| formula | space group | system | functional | remark | result | experiment |
|---|---|---|---|---|---|---|
| TiZr4ScGe4 | P4/m | - | r²SCAN | - | incompressibility 127 GPa | - |
| BiSc3N | Pm-3m | lattice fixed to that of Sc3InN | r²SCAN | - | density of states within about 0.2 eV of the Fermi energy 0.763 states/eV per atom; VRH shear modulus G 56.95 GPa; Hill Young's modulus EH 147.2 GPa; stiffness matrix element C11 191.7 GPa; stiffness matrix element C12 81.14 GPa; stiffness matrix element C44 58.09 GPa | - |
| Al4AgPt2Co | Pmmm | - | mBEEF | doubtful: it includes the strain energy of another functional's geometry | formation energy -0.76 eV per atom | - |
| Al5Ir2Ta | I4/mmm | - | PET-OMat-S (machine-learned potential) | - | stiffness matrix element C44 91.85 GPa; VRH Poisson's ratio 0.268; longitudinal sound velocity vl (polycrystalline) 5.292 km s⁻¹; polycrystalline transverse sound velocity 2.980 km s⁻¹; θD^el 399.1 K | - |
| CoPtNiSi3 | Pmm2 | - | DFT-LDA | - | density of states within about 0.2 eV of the Fermi energy 0.546 states/eV per atom | - |
| Fe2CaB2 | I4/mmm | at 2 GPa | DFT-LDA | - | net spin moment 0.26 μ_B/atom | - |
| C10H18Br2N4S2Sn | P-1 | uniaxially strained by -1.2% along [010] | HSE06+D3(BJ) | doubtful: the cell's symmetry or starting geometry may have kept it from a lower structure | computed lowest direct bandgap 4.539 eV | - |
| Al4InIr5 | P4/mmm | - | PET-OMAD-S (machine-learned potential) | - | formation energy -0.75 eV per atom | - |
| Mo2MgCaN6 | P1 | - | GGA-PBEsol | doubtful: it relaxed to a cell whose proportions differ from the given one's by over 8% | electron effective mass 0.72 m₀ | - |
| FeGaAl | I4mm | at 6 GPa | r²SCAN+rVV10 | - | computed band-gap energy 0.26 eV | - |
| W12AlNb2 | I4/m | - | HSE | - | density of states within about 0.4 eV of the Fermi energy 0.479 states/eV per atom | - |
| ZrSrSbPO8 | Cm | lattice fixed to that of SrZrSbAsO8 | HSE | - | computed band-gap energy 4.72 eV | - |
| ZnPd4Co | P4/mmm | at 3 GPa | HSE | - | computed band-gap energy 0.00 eV | - |
| Al2CuInO4 | P-6m2 | - | MACE-MPA-0 (machine-learned potential) | - | volume 11.4 Å³/atom | - |
| GaScSi2 | P-3m1 | - | GGA-PBEsol | - | formation energy -0.35 eV per atom | - |
| Al6AgCoRu2 | Amm2 | - | HSE | - | volume 13.7 Å³/atom | - |
| Cs3RbBr4 | Im-3m | - | SCAN | - | volume 38.8 Å³/atom | - |
| Sn2MgI6 | C2/m | - | r²SCAN+rVV10 | - | computed band-gap energy 2.33 eV | - |
| barium iron tantalate | P4/mmm | (001) in-plane biaxial strain of +0.8% | BLYP | not the ground state | volume 14.5 Å³/atom | - |
| Y2Cu2O5 | P42/m | - | optB88-vdW | doubtful: it includes the strain energy of another functional's geometry | formation energy -2.57 eV per atom | Y2Cu2O5 (Pna21): formation enthalpy -2210 kJ/mol, or -2.545 eV/atom (powder, 298.15 K) |
| Al2Ga2NAs3 | P-4m2 | (001) in-plane biaxial strain of +0.75% | HSE | - | computed band-gap energy 1.24 eV | - |
| Rh3Mn2P | P-3m1 | - | TM | - | net spin moment 1.63 μ_B/atom | - |
| Ni2CoTa | Amm2 | (001) in-plane biaxial strain of -1.5% | GGA-PBEsol | - | R at 589 nm 62.21 %; refractive index at a wavelength of 589 nm 4.659; extinction coefficient κ (λ = 589 nm) 4.159; refractive index at a wavelength of 193 nm 1.216; extinction coefficient κ (λ = 193 nm) 2.599 | - |
| Pt | Im-3m | - | WC | - | density of states within about 0.2 eV of the Fermi energy 0.954 states/eV per atom; mean Fermi speed 6.896 10⁵ m/s | - |
| SeOH2 | Pca2_1 | at 4.5 GPa | HSE06+D3 | - | longest Se–X distance (X = first-shell neighbor) 1.481 Å; volume change -22.32 % | - |
| C12H30I4N2 | C2/m | - | HSE | doubtful | electron effective mass 2.44 m₀ | - |
| AlNb4GeC2 | P-6m2 | - | HSEsol | - | volume 14.0 Å³/atom | - |
| CrTiAs | P-62m | - | PBEsol+SOC | - | density of states within about 0.2 eV of the Fermi energy 0.623 states/eV per atom | - |
| TiAu6Sn | C2/m | +0.75% biaxial strain in the (001) plane | r²SCAN | - | lattice parameter a 9.176 Å; b 4.212 Å; unit-cell edge length c 8.331 Å; mass density 15.51 g/cm³; mean nearest-neighbour (NN) spacing 2.847 Å; shortest center-to-vertex distance in the Au coordination polyhedron 2.831 Å | - |
| C5H5FBrN | P21/m | at 1.5 GPa | DFT-LDA | - | computed band-gap energy 2.40 eV | - |
| Nb6Co | I4/mmm | [001] axis strained by +1.5%, remaining dimensions unchanged | PET-MAD-S 1.6 (machine-learned potential) | - | E_strain 2.227 meV atom⁻¹; applied uniaxial stress (σ > 0 for tension) 2.876 GPa | - |
| PtGe4 | P3_121 | - | r²SCAN | - | mass density 8.954 g/cm³; mean nearest-neighbour (NN) spacing 2.568 Å; lattice parameter a 6.312 Å; unit-cell edge length c 7.829 Å; average distance from the Pt site to its 8 nearest neighbors 2.618 Å | - |